Calculated properties

fluoroperovskite CsCaF3 / LDA+SOC (remark: doubtful) / harmonic average of the effective mass of holes over crystal directions: 1.661 m_e
Cs2AgBiCl6 double perovskite in Fm-3m, P = 1 GPa / GGA-PBEsol / harmonic average of the effective mass of holes over crystal directions: 0.373 m_e
chalcopyrite CuGaTe2 / DFT-LDA / harmonic average of the effective mass of holes over crystal directions: 0.105 m_e; vs experimental value: CuGaTe2 (I-42d): hole mass 0.65 m_e (powder, doped, 300 K, density-of-states mass from measured Seebeck and Hall data)
SrS in Fm-3m, fixed BaS cell / rev-vdW-DF2 / harmonic average of the effective mass of holes over crystal directions: 0.574 m_e
rock-salt BaTe in Fm-3m, -1% biaxial strain parallel to (110) / PBE+D3(BJ) / harmonic average of the effective mass of holes over crystal directions: 0.277 m_e / strain energy: 1.731 meV per atom / mean in-plane stress σ_∥ (positive = tensile): -0.665 GPa
AlBP2 in P3m1, +1% biaxial strain in the (11-20) plane / r²SCAN / harmonic average of the effective mass of holes over crystal directions: 0.407 m_e
NaCl-type BaSe / TASK / harmonic average of the effective mass of holes over crystal directions: 0.566 m_e
AgPN2 in I-42d / r²SCAN / harmonic average of the effective mass of holes over crystal directions: 1.302 m_e